First-principles data

At the BEEF-vdW level, tetragonal ordered GaAs0.25Sb0.75 (P-4m2) shows a calculated gap between filled and empty levels of 0.000 eV. At the r2SCAN level, cubic AlIrMnNb (F-43m) shows a formation energy of -0.55 eV/atom. According to r2SCAN, monoclinic Ti4HfSc3N8 (C2/m) has a density of 6.122 g/cm³, a mean distance to the nearest neighbour of 2.167 Å, a lattice constant a of 10.70 Å, a lattice constant b of 6.178 Å, a lattice constant c of 6.192 Å and a β of the conventional cell of 125.2 °. According to LDA, a neutral F vacancy (V_F) in cubic AgTeF6 (Fm-3m) (cell size N_atoms = 32) has a density of states within about 0.4 eV of the Fermi level of 0.156 states/eV per atom. At the PET-MAD-S 1.6 (machine-learned potential) level, tetragonal ordered Zn0.2Cd0.8S (I-4) shows a bulk modulus of 63 GPa. As measured, TiLi2TeO6 (Pnn2) has a band gap of 3.67 eV. According to PBEsol0, rhombohedral TiLi2TeO6 (R3) has a calculated widest gap near the Fermi level of 4.750 eV and a calculated gap between filled and empty levels of 4.750 eV. According to r2SCAN0, a neutral Te vacancy in LiCa2NTe (P4/mmm) (30-atom cell) has a calculated widest gap near the Fermi level of 1.523 eV and a calculated gap between filled and empty levels of 1.523 eV. At the r2SCAN level, P at the O position (P_O) (14-fold site) in orthorhombic La3SiN3O2 (Fmm2) (substitution level 1/8) shows a lattice constant a of 9.958 Å, a lattice constant b of 11.05 Å, a lattice constant c of 9.911 Å, a mean distance from the doped site to its 14 nearest neighbours of 3.201 Å and a change in volume per atom of 5.791 %. Measurements on undoped Ga2Se3 (β, Cc) find a band gap of 1.98 eV (300 K, indirect, optical absorption). According to HSE06, Ir at the Ga position (Ir_Ga) (site 1 of 2) in β-Ga2Se3 (Cc) (substitution level 1/12) has a calculated widest gap near the Fermi level of 0.943 eV and a calculated gap between filled and empty levels of 0.943 eV. According to r2SCAN, rhombohedral V3TiO6 (R3) has a volume of 10.2 Å³/atom. According to PBEsol+DMFT, the triclinic CuGd3O6 (110) surface (P-1) (11.8 Å thick) (remark: doubtful: the cells may differ in a second way, such as a distortion that only some of them made, so their differences needn't come from the stated change; 4f levels left out) has a calculated band gap of 1.24 eV. At the vdW-DF-C09 level, orthorhombic RuCoTa (Imma) shows a calculated band gap of 0.00 eV. At the r2SCAN level, Sb substituting for S (site 1 of 2) in a sheet of ZrS2Br2 (8.33% Sb) shows a net spin moment of the cell of 1 μB and a largest spin moment on one atom of 0.179 μB. At the r2SCAN level, the monoclinic PdCoY4 (001) surface (C2/c) (7.6 Å thick) shows a surface energy of 1.01 J/m2. According to LDA, the tetragonal InFeSc2 (110) surface (P4/mmm) (9.0 Å thick) (remark: doubtful) has a density of states within about 0.2 eV of the Fermi level of 1.106 states/eV per atom. At the r2SCAN+SOC level, Ga at the C position (Ga_C) in rhombohedral B6C (R-3m) (Ga doping level: 25%) (remark: doubtful: the average over energy may be far from the value at the Fermi level itself, and can even change the other way) shows a density of states within about 0.4 eV of the Fermi level of 0.131 states/eV per atom. At the LDA level, a neutral Li-on-Na antisite in NaLi2InF6 (R3) (40-atom cell, from the pure elements) (remark: doubtful: it includes the strain energy of another functional's geometry) shows a formation energy of -0.07 eV. According to r2SCAN, tetragonal Ga2Rh2Y (P4/nmm) has a density of states within about 0.2 eV of the Fermi level of 0.482 states/eV per atom. At the LDA level, YInO3 (P63cm) (remark: doubtful: it includes the strain energy of another functional's geometry) shows a formation energy of -3.06 eV/atom. At the BEEF-vdW level, a freestanding sheet of monoclinic Pt2SnVSe8 (C2/m) (1-layer) shows a work function of 5.81 eV. According to r2SCAN, a neutral Fe vacancy in Sr3Ag2Fe2O5S2 (I4/mmm) (28-atom cell, from the pure elements) (remark: not the ground state; doubtful) has a formation energy of 3.50 eV. According to HSE06, trigonal Pd2SbTe3 (P-3) has a density of states within about 0.4 eV of the Fermi level of 0.372 states/eV per atom. At the HSE06 level, the trigonal Zn6CuHf2 (0001) surface (P-3m1) (11.1 Å thick) shows a density of states within about 0.2 eV of the Fermi level of 0.654 states/eV per atom. According to r2SCAN+rVV10, a sheet of V2MnBr6 (C2/m) (2 layers) (remark: not the ground state) has a largest spin moment on one atom of 4.619 μB. At the r2SCAN+rVV10 level, neutral interstitial H (H_i) in trigonal In2Sc3YN6 (P-3m1) (36-atom supercell, elemental reference states) shows a formation energy of 1.41 eV. At the r2SCAN level, the (110) surface of CdHgS2 (I-42d) (8.3 Å film) shows a surface energy of 0.33 J/m2. According to HSE06, tetragonal Al5Ni2Co2Ir (P4mm) has a density of states within about 0.2 eV of the Fermi level of 0.238 states/eV per atom, a spin polarisation near the Fermi level of -4.35 % and a largest spin moment on one atom of 1.274 μB. According to HSE06, Cu substituting for Ge in β-Ge3N4 (P63/m) (1 in 18) has a lattice constant a of 8.035 Å, a lattice constant c of 3.088 Å, a mean distance from the doped site to its 4 nearest neighbours of 1.890 Å and a change in volume per atom of 0.729 %. According to WC, TiCu2Al (Fm-3m) has a density of states within about 0.2 eV of the Fermi level of 0.423 states/eV per atom and a mean Fermi velocity of 5.002 10⁵ m/s. According to PBEsol+D3, RbAlS2 (C2/c) has an electron effective mass of 0.31 m_e. According to LDA, the orthorhombic SnAg5 (100) surface (Cmmm) (8.4 Å thick) has a work function of 4.62 eV. According to r2SCAN, Sr at the Ca position (Sr_Ca) in orthorhombic SnAg2Ca (Pmmn) (substitution level 1/8) (remark: doubtful: it relaxed to a cell whose proportions differ from the given one's by over 8%) has a substitution energy of 0.03 eV.